Calculations on SnMoSe4 (P2/m) with PET-OMat-S (machine-learned potential) (remark: doubtful: it includes the strain energy of another functional's geometry) yield a heat of formation of -0.30 eV per atom. Calculations on GaSbAs2 (R3m) with LDA (VWN) yield a DOS near EF (about ±0.2 eV) of 0.217 states/eV per atom and an average vF of 6.917 10⁵ m/s. Calculations on Sn3Si5 (Pm) with DFT (r2SCAN) yield a heat of formation of 0.12 eV per atom. Calculations on AlLiS2 (P3m1) with DFT-PBE yield a heat of formation of -1.14 eV per atom. Calculations on rhombohedral Sb2Se3 with r2SCAN+rVV10 yield a V/N of 27.2 A^3/atom. When Sb2Se3 (Pnma) is measured, the volume is 26.92 Å³/atom (diffraction). With hybrid DFT (HSE06), we obtain for a nanosheet of HfWS3Se (constrained to the WMoS3Se lattice) a calculated band gap of 0.00 eV. Calculations on Ta2IrCo5 (Amm2) (-3.6% biaxial strain in the (010) plane) with DFT (r2SCAN) yield a DOS near EF (about ±0.2 eV) of 0.795 states/eV per atom. Calculations on a nanosheet of SiP (ε_biax = -1% in plane) with LAK yield a VBM depth below vacuum of 6.12 eV. Calculations on Ga2In2SeTe3 (Fmm2) (under an applied pressure of 3 GPa) with DFT-PBE yield a lattice constant a of 6.583 angstrom, a lattice parameter b of 11.44 angstrom, a lattice parameter c of 11.56 angstrom, a density of 6.338 g/cm³, a ⟨dNN⟩ of 2.743 angstrom and a distance from gallium to the closest atom in its first coordination shell of 2.457 angstrom. Calculations on InZn4As3 (P4/mmm) with PW91 yield a DOS near EF (about ±0.2 eV) of 0.159 states/eV per atom. With rev-vdW-DF2, we obtain for Bi2CoAlO6 (Pmm2) (remark: not the ground state) a heat of formation of -1.71 eV per atom. Calculations on tetragonal PbTiO3 (P4mm) (+3% biaxial strain in the (110) plane) with PET-MAD-S 1.6 (machine-learned potential) yield a V/N of 13.7 A^3/atom. Measurements on unstrained PbTiO3 (P4mm) find a volume of 12.67 Å³/atom (158 K, diffraction). With PET-OMat-S (machine-learned potential), we obtain for NbTaS5 (I4mm) a heat of formation of -0.47 eV per atom. Calculations on Cu3PBi (Pmm2) with PET-OMat-S (machine-learned potential) yield a min. optical phonon freq. at Γ (imag. as negative) of 54.45 cm⁻¹. With DFT-PBEsol, we obtain for ZnNaP (P4/nmm) a bulk modulus K of 48 GPa. With revTPSS, we obtain for Ge3Si11 (R3m) a heat of formation of 0.01 eV per atom. Calculations on CoNiRuTa (Pmmm) with PET-OMat-S (machine-learned potential) (remark: without LO-TO splitting) yield a maximum zone-center phonon frequency (no LO-TO splitting) of 250 cm⁻¹. Calculations on Zr4HfSe10 (Immm) with DFT (LDA) yield a calculated band gap of 0.00 eV. Calculations on CoAuAg2 (Pmm2) (spins alternating (100) planes) with DFT (LDA) (remark: doubtful: it includes the strain energy of another functional's geometry) yield an energy relative to the ferromagnetically initialized state of 92.63 meV per Co atom. Calculations on Sn2Zn3Ag3 (Pm) with MACE-MPA-0 (machine-learned potential) yield a heat of formation of 0.03 eV per atom. Calculations on a sheet of NbPt2Se3S3 with r2SCAN+D3(BJ) (remark: doubtful) yield an electron work function of 5.52 eV. With DFT-PBE, we obtain for Al6Fe2Dy3 (Pmmn) a lattice constant a of 5.422 angstrom, a lattice parameter b of 9.256 angstrom and a lattice parameter c of 8.268 angstrom. Calculations on CoBaOSe (Cmcm) (biaxially strained by +2.4% in the (001) plane) with DFT-PBEsol yield a V/N of 20.5 A^3/atom. Calculations on a sheet of GeSe with HSE06@PBE yield a calculated Eg^dir of 1.262 eV. Calculations on PtCo3Fe4 (Cmmm) with MACE-MPA-0 (machine-learned potential) yield a Hill shear modulus of 78.08 GPa, a Hill-averaged Young's modulus of 208.3 GPa, a Voigt-Reuss-Hill Poisson ratio ν_VRH of 0.334, a vL (polycrystal) of 5.594 km/s, a polycrystalline transverse sound velocity of 2.792 km/s and a Debye temperature from elastic constants of 403.6 K. With DFT-PBE, we obtain for Al2LuLaO6 (P-3m1) (biaxially strained by +0.75% in the (11-20) plane) a directional harmonic mean hole mass ⟨1/mh*⟩⁻¹ of 1.910 m_0, a strain-induced change in total energy of 0.854 meV atom⁻¹ and a ⟨σ∥⟩ (tension positive) of 1.550 GPa. With DFT-PBEsol, we obtain for Nb3W2 (Fmmm) ((001) in-plane biaxial strain of +2%, no out-of-plane cell relaxation) a DOS near EF (about ±0.2 eV) of 0.825 states/eV per atom, a strain-induced change in total energy of 19.07 meV atom⁻¹ and a ⟨σ∥⟩ (tension positive) of 9.159 GPa. With r2SCAN+rVV10, we obtain for PbHgSe2 (P4mm) (under an applied pressure of 2 GPa) (remark: doubtful) a DOS near EF (about ±0.2 eV) of 0.277 states/eV per atom and an average vF of 7.105 10⁵ m/s. Calculations on SnAlCoMn (F-43m) with PET-OMat-S (machine-learned potential) yield a heat of formation of 0.14 eV per atom. With DFT (r2SCAN), we obtain for BrF3 (Cmc2_1) (uniaxial ε_[001] = +3%, ε⊥ = 0) a directional harmonic mean hole mass ⟨1/mh*⟩⁻¹ of 1.964 m_0. With DFT (r2SCAN), we obtain for ilmenite-type MnGeO3 a heat of formation of -1.94 eV per atom. Calculations on MgCuP (Pnma) (+2% biaxial strain in the (100) plane) with DFT-PBEsol yield a lattice constant a of 6.390 angstrom, a lattice parameter b of 3.891 angstrom, a lattice parameter c of 7.185 angstrom, a density of 4.418 g/cm³, a ⟨dNN⟩ of 2.476 angstrom and a distance from phosphorus to the closest atom in its first coordination shell of 2.412 angstrom. Experiment gives MgCuP (Pnma) a = 6.532, b = 3.835, c = 7.17 Å (X-ray diffraction, on the paper's own axes).